TiSi2 (Cmcm) by r2SCAN meta-GGA => a 3.530 angstrom, cell length b 13.537 angstrom, lattice parameter c 3.567 angstrom; vs expt.: TiSi2 (Cmcm): a = 3.55, b = 13.49, c = 3.55 Å (film, X-ray diffraction, on the paper's own axes)
clean amorphous InGaZnO₄ surface, Mg atom (bonded to 2 C, and to 2 O of the surface) of intact adsorbed MgCp2, θ = 0.86 nm⁻² by PBEsol ΔSCF on r2SCAN+rVV10 geometries (remark: its lab check passed, but had no case like this; one small patch, and a learned potential made the glass; partly dissociated, with a bond stretched by over 18%; its calibration, in a metal, may not carry over; at best metastable, as a reacted form is lower) => Mg 2p3/2 binding energy (referenced to the vacuum level of the adsorbate-free surface, calibrated to one measured line) 55.95 eV